DFT results

With MACE-MPA-0 (machine-learned potential), we obtain for MnP-type NiSi (Pnma) a mean atomic volume of 12.1 Å^3/atom. As measured, it has a volume of 12.09 Å³/atom (diffraction). With PBE+U, we obtain for Ba2TiSnO6 (Fm-3m, no. 225) a mean atomic volume of 14.0 Å^3/atom. With PET-OMAD-S (machine-learned potential), we obtain for BaCd2P2 (P-3m1, no. 164) a mean atomic volume of 24.8 Å^3/atom. Calculations on InSbSeTe2 (R3m) with r2SCAN+D3(BJ) yield a mean atomic volume of 30.1 Å^3/atom.